First-principles data

* Hf2N (space group P42/mnm), under biaxial strain of +1.2% in the (001) plane: SevenNet-l3i5 (machine-learned potential) volume 15.7 Å³ per atom
* GaBP2 (space group P3m1), under biaxial strain of -0.5% in the (0001) plane: PET-OMat-S (machine-learned potential) volume 15.9 Å³ per atom
* Zr5Hf2N7 (space group C2/m), under biaxial strain of +2.4% in the (010) plane: PBEsol volume 12.0 Å³ per atom
* FePd3Cu3Al (space group P-4m2), +1.6% biaxial strain in the (001) plane: PET-OMat-S (machine-learned potential) volume 13.7 Å³ per atom
* In (space group I4/mmm), 4 GPa: RPBE volume 25.7 Å³ per atom [expt.: In (I4/mmm) at ambient pressure: volume 25.49 Å³/atom (diffraction)]
* WSSe (space group P-3m1), +1.5% biaxial strain in the (0001) plane: PBE+D3(BJ) volume 19.1 Å³ per atom
* Cd2STe (space group R3m), uniaxial [1-100] strain of +3%: PBE volume 31.7 Å³ per atom
* marcasite-type RuSb2 (space group Pnnm): LAK volume 22.6 Å³ per atom [expt.: volume 21.05 Å³/atom (diffraction)]
* SrLi2GeS4 (space group I-42m), under biaxial strain of +0.8% in the (001) plane: LDA volume 19.9 Å³ per atom [expt.: unstrained SrLi2GeS4 (I-42m): volume 20.73 Å³/atom (293 K, diffraction)]
* GeSi3C3Sn (space group Cm), under biaxial strain of +2.25% in the (001) plane: PET-OMAD-S (machine-learned potential) volume 14.4 Å³ per atom
* Rh5B4 (space group P63/mmc), 6 GPa: PBEsol volume 10.5 Å³ per atom [expt.: Rh5B4 (P63/mmc) at ambient pressure: volume 10.72 Å³/atom (diffraction)]
* NbHfN2 (space group P-6m2): PET-OMAD-S (machine-learned potential) volume 10.9 Å³ per atom
* Ga2PAs (space group P3m1), under biaxial strain of +1.5% in the (0001) plane: PBEsol volume 21.8 Å³ per atom
* S (space group C2/m): PET-OMat-S (machine-learned potential) volume 18.4 Å³ per atom [expt.: S (Fddd): volume 25.52 Å³/atom (diffraction)]
* zinc-blende SiGe (space group F-43m): PBEsol volume 21.2 Å³ per atom
* A15 V3Ge (space group Pm-3n): PET-OMAD-S (machine-learned potential) volume 13.0 Å³ per atom [expt.: volume 13.48 Å³/atom (diffraction)]
* PdHfS4 (space group P2/m): vdW-DF-C09 volume 19.1 Å³ per atom
* CaF2 (space group Fm-3m): r2SCAN volume 13.4 Å³ per atom [expt.: volume 13.50 Å³/atom (100 K, diffraction)]
* Sn2Ge2S7Se (space group P3m1), 8 GPa: PET-OMAD-S+D3(BJ) (machine-learned potential) volume 17.5 Å³ per atom
* NiAgSi4 (space group P4/mmm), -1% biaxial strain in the (001) plane: SevenNet-0 (machine-learned potential) volume 16.4 Å³ per atom
* diamond-cubic Ge: GFN1-xTB (tight binding) volume 24.4 Å³ per atom [expt.: volume 22.63 Å³/atom (298 K, diffraction)]
* Cu2TaZr (space group P4mm), under biaxial strain of +2% in the (001) plane: EAM (force field) volume 15.5 Å³ per atom
* AuInTe2 (space group P3m1): PET-OMat-S (machine-learned potential) volume 34.8 Å³ per atom
* Ge5C3 (space group Pmm2): LDA volume 13.5 Å³ per atom
* MnRu2Sr6O12 (space group C2/m): PBE+U volume 14.2 Å³ per atom
* orthorhombic tridymite (SiO2) (space group C2221), uniaxial [001] strain of -2%: MACE-MPA-0 (machine-learned potential) volume 15.5 Å³ per atom [expt.: unstrained SiO2 (C2221): volume 15.08 Å³/atom (diffraction)]
* NbAlO4 (space group Cmmm), under biaxial strain of +2.4% in the (010) plane: PBE volume 10.9 Å³ per atom
* B2 AlPt: PBE volume 14.7 Å³ per atom
* Pd3NiGe2Si2 (space group Pm): PBEsol volume 14.6 Å³ per atom
* B3 BeS, uniaxial [001] strain of -2%: r2SCAN volume 14.3 Å³ per atom
* SnSi4C5 (space group I-4): PET-MAD-S 1.6 (machine-learned potential) volume 11.4 Å³ per atom
* Ni3Mn2CrP3 (space group Amm2), under biaxial strain of -2% in the (010) plane: PET-OMat-S (machine-learned potential) volume 11.2 Å³ per atom